Computed values

## Pd4GeSi (C2/m), -2.4% biaxial strain in the (001) plane
MACE-MPA-0 (machine-learned potential) results
remark: doubtful
V/N: 16.0 Å3/atom

## Zn$_{10}$SSe$_8$Te (Cm), biaxial ε$_∥$ = -1%, (001) plane
PET-MAD-S 1.6 (machine-learned potential) results
elastic strain energy: 1.722 meV/atom
mean in-plane stress (negative in compression): -1.211 GPa

## Fe3Co2Ni (P4/mmm), -3% biaxial strain in the (001) plane
MEAM (force field) results
V/N: 11.6 Å3/atom

## ScTeCl, freestanding sheet
r2SCAN+rVV10 results
ionization potential: 7.26 eV

## HfMnIr$_2$B$_2$ (P$\bar{6}$2m)
DFT-PBE results
enthalpy of formation: -0.66 eV per atom

## VW (Cmmm)
DFT-PBE results
density of states at the Fermi energy: 0.882 states/eV per atom
average band velocity magnitude at E$_F$: 5.042 10⁵ m/s

## 2H-SiGe
DFT-r2SCAN results
longitudinal sound speed in the polycrystalline material: 6.577 km s⁻¹
polycrystalline shear wave velocity: 4.032 km s⁻¹
Debye temperature from elastic constants: 478.2 K

## Cu (Fm-3m)
optB86b-vdW results
second-order elastic constant C$_{44}$: 83.31 GPa
Poisson's ratio (Voigt–Reuss–Hill average): 0.341
longitudinal sound speed in the polycrystalline material: 4.952 km s⁻¹
polycrystalline shear wave velocity: 2.432 km s⁻¹
Debye temperature from elastic constants: 358.7 K
observed: C44 75.1 GPa (A1, single crystal, 298 K, adiabatic), Poisson's ratio 0.34 (polycrystal, 295 K), longitudinal speed of sound 4.7 km/s (polycrystal, 293 K), transverse speed of sound 2.27 km/s (298 K), Debye temperature 343 K (fcc)

## CdHgS2 (P-4m2), +2.25% shear strain between [110] and [001]
DFT-r2SCAN results
lowest ω$_{opt}$(Γ) (< 0 if imaginary): 30.66 cm^-1

## GaAlAsSb (P3m1)
SevenNet-0+D3(BJ) (machine-learned potential) results
B$_0$: 56 GPa

## MoO3, sheet
TPSS results
ionization potential: 8.53 eV

## Li$_4$AsH (I4$_1$/a), ε_[001] = -0.75%, uniaxial
DFT-PBEsol results
remark: without LO-TO splitting
highest optical phonon frequency at Γ: 936 cm^-1

## NbW$_2$CN$_2$ (Cm)
DFT-PBEsol results
minimum first-shell distance around W: 2.161 Å
d$_{max}$ from W to its first coordination shell: 2.216 Å

## InAl$_2$Sb$_3$ (Cm), Cm atomic arrangement with 44% mixed pairs
DFT-PBE results
total energy minus that of the Cm configuration in which 50% of pairs are unlike: 4.609 meV/atom

## HgBr2, sheet
DFT-r2SCAN results
conduction-band effective mass: 0.56 m_0

## ScCuS$_2$ (P3m1)
DFT-PBE results
remark: without LO-TO splitting
highest optical phonon frequency at Γ: 354 cm^-1